ZrTi3O8 (space group Cmmm)
functional: MACE-MPA-0 (machine-learned potential)
ΔHf: -3.23 eV/atom

orthorhombic Na2GeO3 (space group Cmc21), under 20 GPa pressure
functional: mBJ
calculated Eg^dir: 5.232 eV

rock-salt CsBr (space group Fm-3m), -4.5% biaxial strain in the (001) plane
functional: PBE+D4
V/N: 44.8 Å³/atom

Pd (space group Fm-3m)
functional: PBEsol
V/N: 14.6 Å³/atom
experiment: volume 14.71 Å³/atom (diffraction)

orthorhombic Zr4SiC (space group Imma), biaxial ε∥ = +0.8%, (001) plane
functional: PBEsol
d_max from Si to its first coordination shell: 2.573 Å
(001) out-of-plane strain: -0.966 %

rhombohedral Cs4BiVCl12 (space group R-3m)
functional: r2SCAN
remark: doubtful: it includes the strain energy of another functional's geometry
ΔHf: -1.74 eV/atom

KLaIrO4 (space group I4mm), +0.75% biaxial strain in the (110) plane
functional: SevenNet-l3i5 (machine-learned potential)
strain energy: 0.926 meV/atom
half-trace of the in-plane stress tensor (compression negative): 1.367 GPa

cubic KSrHfBiO6 (space group F-43m), same cell size and shape as KSrTiBiO6
functional: PBE
calculated Eg^dir: 1.980 eV

GeBi2STe3, sheet, +4.5% uniaxial strain in its plane, at right angles to a shortest lattice vector
functional: PBE
remark: doubtful
EA: 5.19 eV

CdTe, ε_[111] = +0.5%, uniaxial
functional: PBEsol
remark: without LO-TO splitting
highest Γ-point phonon frequency: 141 cm-1
experiment: unstrained CdTe (F-43m): highest zone-centre phonon 141 cm⁻¹ (Raman scattering)

Ni (space group Fm-3m)
functional: LDA
total magnetic moment per atom: 0.60 Bohr magnetons per atom
experiment: saturation moment per atom 0.616 μB (near 0 K)

trigonal MgZn2Te3 (space group P3m1), under 2 GPa pressure
functional: SevenNet-l3i5 (machine-learned potential)
V/N: 29.9 Å³/atom

Si
functional: PBEsol0
calculated VBM–CBM gap: 1.78 eV
experiment: band gap 1.12 eV (cubic, 298 K)

rhombohedral Ta3Nb3Pb2 (space group R32)
functional: MACE-MPA-0 (machine-learned potential)
bulk elastic modulus: 154 GPa

CsLiSnN2 (space group P-4m2)
functional: PBE
harmonic average of the effective mass of holes over crystal directions: 1.516 m_e

rhombohedral Li2TiWO6 (space group R3), ε_[0001] = -1.2%, uniaxial
functional: HSE06
calculated Eg^dir: 4.227 eV

monoclinic CO2 (space group C2)
functional: PBEsol
static k value: 5.6
experiment: CO2 (Pa-3): static permittivity 2.12 (polycrystal, 96% dense, time-domain reflectometry)

monoclinic Au5Cu3Sn8 (space group C2/m), (001)-plane biaxial strain: +1.5%, cell clamped out of plane
functional: r2SCAN
average nearest-neighbour interatomic distance: 2.722 Å
shortest Cu–neighbor distance in the first coordination shell: 2.637 Å
d_max from Cu to its first coordination shell: 2.823 Å

cubic Mg3PCl3 (space group Pm-3m)
functional: PET-OMat-S (machine-learned potential)
bulk elastic modulus: 54 GPa

8H-SiC (space group P63mc), (0001)-plane biaxial strain: +1.5%, cell clamped out of plane
functional: GFN1-xTB (tight binding)
electron effective mass m*: 0.55 m_e
experiment: unstrained SiC (phase not stated): electron mass 0.6 m_e

cubic SiO2 (space group Fd-3m), biaxial ε∥ = +2%, (110) plane
functional: PBE
mass per unit volume: 1.877 g/cm^3
average nearest-neighbour interatomic distance: 1.626 Å
shortest Si–neighbor distance in the first coordination shell: 1.622 Å
d_max from Si to its first coordination shell: 1.636 Å
(110) out-of-plane strain: -1.618 %
experiment: unstrained SiO2 (β-cristobalite (high), Fd-3m): density 2.2 g/cm³ (high-temperature phase)

tetragonal HfNb3S8 (space group P4/mmm), under 5 GPa pressure
functional: PBEsol
unit cell dimension a: 4.210 Å
c: 11.82 Å
mass per unit volume: 5.656 g/cm^3
average nearest-neighbour interatomic distance: 2.562 Å
average Nb-site bond length (8 nearest neighbors): 2.561 Å

trigonal CdZn2Se3 (space group P3m1)
functional: LDA
C33: 118.9 GPa
C44: 20.63 GPa

monoclinic CdCo2O3 (space group C2/m), biaxial ε∥ = -1%, (001) plane
functional: PBE
electronic DOS in a window of about ±0.4 eV centered on the Fermi energy: 0.650 states/eV per atom
max. atomic spin moment ms: 2.356 μB
strain energy: 1.875 meV/atom
half-trace of the in-plane stress tensor (compression negative): -2.304 GPa